Computed values

Formula, Space group, Method, Volume [Å³ per atom], experiment
In, I41/amd, revTPSS, 26.3, In (I4/mmm): volume 26.02 Å³/atom (diffraction)
IrCo₃, "Cmmm, #65", MACE-MPA-0 (machine-learned potential), 12.1, -